Calculated properties

* −1%-strained O-bridged Si dimer structure terminated by F (left) and H (right): Quantum ESPRESSO (PBE, equivalent core) O 1s binding energy shift -0.55 eV, 2p core-level shift (CLS) of the left silicon atom 2.10 eV
* HfO2: monoclinic HfO2 with 1 N and 1 H added, structure 0c184a: r²SCAN energy relative to the initial configuration -1.50 eV
* BiCd2O6P (Cc): r²SCAN net magnetization 0.00 μ_B/atom
* Be2P2O7 (Pmn21): r²SCAN volume per atom 11.8 A^3/atom
* GeH3(CN): VASP (PBE-MBD) molar specific volume 50.4 cm³/mol, calculated density 2.02 g/cm3
* KSrYF6 (P-6): r²SCAN calculated density 4.37 g/cm3, energy relative to the most stable decomposition products 1 meV/atom, cohesive energy (E_coh) 5.43 eV atom⁻¹
* SnPt2Cs (R-3m): PBE net magnetization 0.00 μ_B/atom
* Si, doped with 10^16 cm⁻³ Al and 10^18.1 cm⁻³ Sn, grown at 850 °C with 10^−3.5 bar of hydrogen: VASP (PBEsol with hybrid band edges) decimal logarithm of the hole number density per cubic centimetre 16.00, thermal ionisation energy of the acceptor 0.0327 eV, common logarithm of the solubility per cubic centimeter 18.74, dopant supersaturation -0.389 eV
* proustite (Ag3AsS3): HSE06 calculated minimum direct band gap 2.42 eV [measured: smallest direct gap 2.17 eV (optical absorption)]
* InYK2O4 (P2/m): r²SCAN ΔEf -2.39 eV atom⁻¹
* V4Rh3AlO16 (C2/m): r²SCAN ΔEf -2.10 eV atom⁻¹
* HF with TFA additive at 120 °C, 20000 Pa: PySCF (B3LYP, small basis) (remark: the pressure is the additive's, beside 1,000 Pa of HF) additive-assisted transition-state energy on nitride -0.44 eV, fractional contribution of the additive to the nitride etch rate 1, log₁₀[ER_nitride/(nm/min)] 0.42, log10 selectivity towards nitride 6.67
* PdLi2O2 (Immm): r²SCAN calculated density 4.91 g/cm3, energy relative to the most stable decomposition products -37 meV/atom, cohesive energy (E_coh) 4.08 eV atom⁻¹ [measured: density 4.85 g/cm³ (Li2CuO2 type, single crystal, X-ray density, single-crystal X-ray diffraction)]
* ScOI (R-3m): HSE06+D3 volume per atom 19.4 A^3/atom
* Y2ZnS4 (Fd-3m): r²SCAN net magnetization 0.00 μ_B/atom
* ReBi2YO8 (P-1): r²SCAN ΔEf -2.06 eV atom⁻¹